1. C8H2Mn2O6 (R-3), (11-20)-oriented surface, Mn termination above O, from the bulk band edges: r2SCAN+rVV10 EA 3.13 eV
2. DyCr2Si2 (I4/mmm), (001)-oriented surface, half a plane of Dy termination above Si: r2SCAN (remark: 4f moments left out) Cr magnetic moment (topmost sites, within atomic spheres) 2.90 μ_B
3. C12H8Ca2O6 (P21/c), (010) surface, ending in H over HO2, from the bulk band edges: r2SCAN+rVV10 ionization energy 5.93 eV
4. baddeleyite (ZrO2), O vacancy migration, ion charge: -2, path: the easiest that leads in all three directions: r2SCAN on a learned potential's paths activation energy for migration in all three dimensions 1.21 eV
5. CdS (P63mc), V_Cd defect, 2b site (1/3, 2/3, 0.25): r2SCAN+rVV10 with HSE06 band edges (remark: further charges may be stable) FWHM at room temperature of the luminescence from electron capture by a centre of charge -1 0.36 eV
6. Y2Mo3Si4 (P21/c), Mo and Y on each other's sites, charge: 0: r2SCAN formation energy of a pair of neighbouring anti-site defects 2.90 eV
7. SrSiN2 (P21/c), S_N defect, at (0.29, 0.09, 0.92) on a 4e lattice site: HSE06 (remark: further charges may be stable) E(0/+) - E_VBM 3.15 eV, donor ionization energy (0/+) 0.92 eV, acceptor ionization energy (−/0) 3.84 eV, E_CBM - E(−/0) 0.24 eV, E(3−/−) - E_VBM 3.89 eV, E_CBM - E(3−/−) 0.18 eV
8. HfSiO4 (I41/amd), P_Si-V_Si complex: r2SCAN (remark: P_Si–v_Si(-3) may not be converged; P_Si–v_Si can rearrange into a lower defect) E(3−/0) - E_VBM 1.92 eV
9. YGaS3 (Ama2), self-trapped electron: r2SCAN+rVV10 (remark: no self-trapped carrier was found) polaron stabilization energy 0.00 eV
10. HfCuSiAs (P4/nmm), (101)-oriented surface, As termination above CuSi: r2SCAN surface formation energy 1.64 J/m²
11. AgInTeSe (I212121), V_Te defect: DD-RSH-CAM E(0/2+) - E_VBM 0.41 eV, E_CBM - E(0/2+) 0.85 eV
12. double perovskite Sr2CdWO6 (P21/c), (001)-oriented surface, 2 O termination above CdW, from the bulk band edges: HSE06 ionization energy 7.20 eV
13. β-BiNbO4: r2SCAN calculated bandgap 3.05 eV [measured: optical gap 3.36 eV (at an unstated temperature, by diffuse reflectance, on a polycrystal)]
14. Al2SeO6 (Pnnm), (100)-oriented surface, 2 O termination above O, from the bulk band edges: HSE06 ionization energy 9.38 eV
15. h-BN, C_N-Mg_B complex: r2SCAN binding energy (C_N⁰ + Mg_B⁺ -> (C_N-Mg_B)⁺, > 0 is attractive) 0.82 eV, binding energy (C_N⁰ + Mg_B⁰ -> (C_N-Mg_B)⁰, > 0 is attractive) 1.00 eV
16. Au(O2)F (C2221): r2SCAN+rVV10 1L electron affinity 5.61 eV, monolayer thickness excluding van der Waals radii 2.28 Å, layer-to-layer distance in the crystal 3.82 Å, closest interlayer contact distance 2.73 Å
17. CoGe (Pnma), (101)-oriented surface, Ge termination above Ge and 2 Co: r2SCAN Ge surface-atom displacement along the outward normal, referenced to the slab center -0.01 Å
18. Bi2FeSbO8 (Cmmm), (110)-oriented surface, half a plane of Bi termination above 2 O: r2SCAN work function φ 4.82 eV
19. chalcopyrite-type ZnGeP2, P_i defect, in the growth limit that most favours this defect: r2SCAN with HSE06 band edges formation energy (charge -3, Fermi level at VBM) 9.11 eV
20. CuGa3As2Te2 (P-4m2), Te_As defect, in the growth limit that most favours this defect: r2SCAN+rVV10 with HSE06 band edges defect formation energy at mid-gap 0.67 eV
21. Ta0.25Nb0.75Al3 (I4/mmm), random alloy: r2SCAN formation energy from the elements -0.45 eV per atom
22. MgGe2O5 (P-1), O_i defect: HSE06 E(+/2+) - E_VBM 0.94 eV, E_CBM - E(+/2+) 3.72 eV, E(0/+) - E_VBM 1.00 eV, donor ionization energy (0/+) 3.66 eV, acceptor ionization energy (−/0) 2.89 eV, E_CBM - E(−/0) 1.77 eV
23. Tb0.5Al0.5B2 (P6/mmm), random alloy: r2SCAN (remark: The cell didn't keep the structure that is given, since its atoms moved up to 1.0 Å from their sites, so its values are those of a distorted form) cell volume per atom 11.0 Å3/atom
24. 4H-SiC (P63mc), N on C's site next to Ti on Si's site: r2SCAN binding energy (N_C⁺ + Ti_Si⁰ -> (N_C-Ti_Si)⁺, > 0 is attractive) 0.53 eV, binding energy (N_C⁺ + Ti_Si⁻ -> (N_C-Ti_Si)⁰, > 0 is attractive) 1.30 eV
25. Zn3Te2Se (Cc), Te_Zn defect, position 4a, x/a = 0.03, y/b = 0.42, z/c = 0.02: r2SCAN+rVV10 with HSE06 band edges number of unpaired electrons per defect of charge +2 0.00, number of unpaired electrons per defect of charge +1 1, number of unpaired electrons per defect of charge 0 0.00, number of unpaired electrons per defect of charge -1 1, number of unpaired electrons per defect of charge -2 0.00
26. MgSiPAs (I-42d), random alloy: r2SCAN mean Mg–P NN distance 2.55 Å, mean Mg–As NN distance 2.61 Å, mean Si–P NN distance 2.26 Å, mean Si–As NN distance 2.35 Å
27. zircon-type ZrSiO4, V_O-H_i complex: HSE06 (remark: shallow levels aren't counted) highest stable charge state q_max 3 e, q_min (most negative stable charge) -3 e
28. Ba3Sn2 (P43212), In on Sn's site: r2SCAN with HSE06 band edges E_ZPL (hole capture, initial charge -1) 0.41 eV, relaxation energy for hole capture in charge state -1 0.05 eV, PL peak position for radiative hole capture by the -1 charge state 0.36 eV, PL FWHM (300 K, hole capture, initial charge -1) 0.12 eV
29. Ba2NiO4 (I4/mmm), (110)-oriented surface, half a plane of O termination above Ba2NiO2: r2SCAN Ni magnetic moment (topmost sites, within atomic spheres) 0.83 μ_B
30. Sc2O2S (P63/mmc), F_S defect, in the growth limit that most favours this defect: r2SCAN with HSE06 band edges (remark: further charges may be stable) formation energy (charge +1, Fermi level at VBM) -1.53 eV
31. Ba3Ag (Cmcm), (021)-oriented surface, Ba termination above Ag: r2SCAN surface formation energy 0.35 J/m²
32. ZnIn2TeSe3 (P1), V_Se defect, position 1a, x/a = 0.65, y/b = 0.62, z/c = 0.75: HSE06 (remark: further charges may be stable) E(0/2+) - E_VBM 0.41 eV, E_CBM - E(0/2+) 1.24 eV